Computed values

defect chalcopyrite HgGa2S4 | HSE06 hybrid DFT | calculated least direct gap: 2.70 eV [experiment: smallest direct gap = 2.84 eV]
sanmartinite (ZnWO4) | HSEsol | calculated least direct gap: 4.52 eV | density: 8.08 g/cm³ | energy above competing phases: -46 meV/atom [experiment: density = 7.87 g/cm³]
monoclinic YAgTeS in P2_1, monoclinic | HSE06 hybrid DFT | calculated least direct gap: 1.51 eV
SmVO4 in I41/amd | HSE06 hybrid DFT (remark: 4f levels left out) | calculated least direct gap: 4.51 eV | calculated band gap with spin-orbit coupling: 4.51 eV
monoclinic Sr3Ga2O6 in P2_1/c, monoclinic | HSE06 hybrid DFT | calculated least direct gap: 4.90 eV
cubic CaZn3O4 in Pm-3m, cubic | HSE06 hybrid DFT | calculated least direct gap: 3.02 eV
rhombohedral Mg3Ga2S6 in R-3m, rhombohedral | HSE06 hybrid DFT | calculated least direct gap: 2.37 eV
trigonal SrCu2GeS4 in P3_121, trigonal | HSE06 hybrid DFT | calculated least direct gap: 2.51 eV | calculated band gap with spin-orbit coupling: 2.48 eV | density: 4.11 g/cm³ | energy above competing phases: -34 meV/atom [experiment: SrCu2GeS4 (trigonal): band gap = 2.8 eV, density = 4.12 g/cm³ (calculated from X-ray cell)]
defect chalcopyrite CdGa2Se4 in I-4 | HSEsol | calculated least direct gap: 2.37 eV | calculated band gap with spin-orbit coupling: 2.22 eV | density: 5.34 g/cm³ | energy above competing phases: -19 meV/atom [experiment: smallest direct gap = 2.5 eV (direct, photoconductivity), band gap = 2.43 eV (defect chalcopyrite, 298 K), density = 5.32 g/cm³ (defect chalcopyrite)]
monoclinic HfS3 in P2_1/m, monoclinic | r2SCAN+rVV10 | calculated least direct gap: 1.50 eV [experiment: HfS3 (monoclinic ZrSe3-type, P21/m): smallest direct gap = 2.3 eV (nanostructure, UV-vis-NIR absorption)]
Li2MgCdP2 in P-4m2 | HSE06+D3 | calculated least direct gap: 2.20 eV | calculated band gap with spin-orbit coupling: 1.96 eV | density: 3.41 g/cm³ | energy above competing phases: 1 meV/atom
triclinic Li8Nb2O9 in P-1, triclinic | HSE06 hybrid DFT | calculated least direct gap: 4.96 eV | calculated band gap with spin-orbit coupling: 4.94 eV